Ga2AlN2As (space group #156); GGA-PBEsol (remark: without LO-TO splitting); ω_max(Γ) 682 cm^-1
C54 titanium digermanide (space group #70), (100) plane strained biaxially by +1%; HSE06 hybrid DFT (remark: without LO-TO splitting); ω_max(Γ) 306 cm^-1
HgGa2SnAs4 (space group I-42m); GGA-PBEsol (remark: without LO-TO splitting); ω_max(Γ) 240 cm^-1
Ag2Si (space group #129); PET-OMAD-S (machine-learned potential) (remark: without LO-TO splitting); ω_max(Γ) 311 cm^-1
Ag4S3O3 (space group #1), (100) biaxial strain, ε∥ = +2%, ε⊥ = 0; GGA-PBEsol (remark: without LO-TO splitting); ω_max(Γ) 509 cm^-1
LaIr3B2 (space group #191); PET-OMat-S (machine-learned potential) (remark: without LO-TO splitting); ω_max(Γ) 587 cm^-1
Ag4Mg2InGa (space group P4/mmm); PET-OMat-S (machine-learned potential) (remark: without LO-TO splitting); ω_max(Γ) 223 cm^-1
NbPt2 (space group Immm), -0.8% biaxial strain in the (001) plane; SOGGA11 (remark: without LO-TO splitting); ω_max(Γ) 190 cm^-1
CdZn3S3Te (space group #8); r2SCAN meta-GGA (remark: without LO-TO splitting); ω_max(Γ) 305 cm^-1
PdGe (space group P213), on the lattice of NiGe; r2SCAN meta-GGA (remark: without LO-TO splitting); ω_max(Γ) 289 cm^-1
LaZnSn2 (space group #129); HSE06 hybrid DFT (remark: without LO-TO splitting); ω_max(Γ) 169 cm^-1
LaInAlSn (space group Pmmm); PET-OMAD-S (machine-learned potential) (remark: without LO-TO splitting); ω_max(Γ) 188 cm^-1
Zn4OTe3 (space group P-43m), +3% biaxial strain in the (001) plane; HSE06 hybrid DFT (remark: without LO-TO splitting); ω_max(Γ) 319 cm^-1
ZnGa2O4 (zinc gallate) (space group #74); r2SCAN meta-GGA (remark: without LO-TO splitting); ω_max(Γ) 722 cm^-1 [measured: ZnGa2O4 (Fd-3m): highest zone-centre phonon = 706 cm⁻¹ (powder, Raman)]
IrRhCdPb (space group #216); GGA-PBEsol (remark: without LO-TO splitting); ω_max(Γ) 164 cm^-1
K3ClBr2 (space group #164); HSE06 hybrid DFT (remark: without LO-TO splitting); ω_max(Γ) 162 cm^-1
Co2PtAl3 (space group #123); HSE06 hybrid DFT (remark: without LO-TO splitting); ω_max(Γ) 412 cm^-1
Ba2RhPd (space group R3m), +2.25% uniaxial strain along [1-100]; GGA-PBEsol (remark: without LO-TO splitting); ω_max(Γ) 215 cm^-1
epsilon-FeSi-type nickel monosilicide, +2.4% uniaxial deformation along [111]; PET-OMat-S (machine-learned potential) (remark: without LO-TO splitting); ω_max(Γ) 368 cm^-1 [measured: NiSi (Pnma): highest zone-centre phonon = 398 cm⁻¹ (film, Raman scattering at room temperature)]
Zn2ScNO2 (space group #36), lattice parameters set to Zn2GaNO2 values; r2SCAN meta-GGA (remark: without LO-TO splitting); ω_max(Γ) 668 cm^-1
AlP (aluminum phosphide) (space group #136); DFT-LDA (remark: without LO-TO splitting); ω_max(Γ) 466 cm^-1
BaRhGeSi2 (space group #107); GGA-PBEsol (remark: without LO-TO splitting); ω_max(Γ) 320 cm^-1
BiInSe3 (space group #160); vdW-DF2 (remark: without LO-TO splitting); ω_max(Γ) 167 cm^-1
Ca2ZnCd3Ga2Al2 (space group C2), +1.5% shear strain between [001] and [010]; r2SCAN meta-GGA (remark: without LO-TO splitting); ω_max(Γ) 264 cm^-1